[r²SCAN] tetragonal Li2GaAlSi4As8 [P-4]: shear elastic modulus = 39 GPa, Young's modulus = 97 GPa
[r²SCAN] Li3AlAs2 [Cmce]: ΔE_f = -0.83 eV/atom
[r²SCAN] Ba6ZnSnO2 [Amm2]: net magnetization = 0.00 μB/atom
[r²SCAN] cubic Mn2CoAl [F-43m]: calculated energy gap = 0.00 eV
[r²SCAN] tetragonal TbRuAsO [P4/nmm]: crystallographic density D_x = 8.88 g/cm^3, formation energy with respect to competing phases = -52 meV atom⁻¹, density of states at the Fermi level = 0.23 per eV per atom
[r²SCAN, with faces that a learned potential relaxed and DFT didn't] tetragonal LiY3Sc4Si3Te [P4/nmm]: 5 nm particle formation energy from slabs optimized with a machine learning potential rather than DFT = -0.623 eV/atom
[r²SCAN] orthorhombic Zr5Pd4CuSn5 [Imm2]: net magnetization = 0.00 μB/atom
[the study of doping limits (r²SCAN+rVV10, against HSE06's band edges)] orthorhombic germanium(II) sulfide: n-type doping limit below the CBM = 0.38 eV
[r²SCAN, harmonic] cubic Pt7Ge [Fm-3m]: lowest Γ-point optical phonon frequency (r2SCAN, negative if imaginary) = -26 cm^-1, ω_max(Γ) (r2SCAN, no LO-TO splitting) = 199 cm^-1, lowest r2SCAN phonon frequency at zone-boundary points q = G/2 (negative if imaginary) = 11 cm^-1, r2SCAN imaginary soft-mode frequency (most negative value, 0 if none) = -26 cm^-1, maximum phonon wavenumber at the r2SCAN level = 199 cm^-1
[r²SCAN] trigonal InGaTeO6 (10-10) surface [P-31c]: specific surface energy = 1.28 J m⁻²
[r²SCAN] rhombohedral Hf3Zr3Mo4N6S8Br4F2 [R3]: crystallographic density D_x = 5.44 g/cm^3, formation energy with respect to competing phases = 17 meV atom⁻¹, atomisation energy per atom = 5.64 eV/atom
[r²SCAN] Zr21Si6C6N22 [P-3m1]: ΔE_f = -1.56 eV/atom
[HSE06, as a correction to r²SCAN] pyrochlore gadolinium hafnate (211) surface, against: SiC (remark: a learned potential puts a cut that couldn't be used 0.49 J/m² lower): ionisation potential at the HSE06 level = 6.63 eV, EA (HSE06) = 1.63 eV
[vdW-DF3-opt2] tetragonal CsCu2Sb [P4/nmm]: net magnetization = 0.00 μB/atom
[r²SCAN] trigonal LaZr2CN2 [P-3m1]: shear elastic modulus = 135 GPa, Young's modulus = 332 GPa
[r²SCAN] TlHf4Zr2N7 [R-3m]: net magnetization = 0.00 μB/atom
[GGA-PBEsol] tetragonal Sr2Zr11CdAl2Bi2 [I4/mmm]: shear elastic modulus = 39 GPa, Young's modulus = 99 GPa
[r²SCAN+U+rVV10] Ni(NO3)2 [Pa-3] (remark: the magnetic order is undecided): maximum local magnetic moment = 1.72 Bohr magnetons, saturation magnetisation μ_0M_s = 0.23 T, ferromagnetic stabilization energy relative to the lowest competing magnetic order = 1 meV per magnetic atom
[r²SCAN] triclinic Hf9N10H2 [P-1]: shear elastic modulus = 146 GPa, Young's modulus = 364 GPa
[r²SCAN] hexagonal Zr5N6 (11-23) surface [P63/mmc]: specific surface energy = 2.07 J m⁻²
[HSEsol] 3R-copper aluminum dioxide: average volume per atom = 9.7 Å³ per atom; vs observed: volume 10.04 Å³/atom (diffraction)
[r²SCAN] cubic SbB3O6 [P213]: net magnetization = 0.00 μB/atom
[r²SCAN+rVV10] ilmenite-type MgSnO3 [R-3]: average volume per atom = 11.2 Å³ per atom
[r²SCAN] monoclinic Ni3Pt (001) surface [P2/m], slab: large: r²SCAN ΔE_ads(O) = 1.14 eV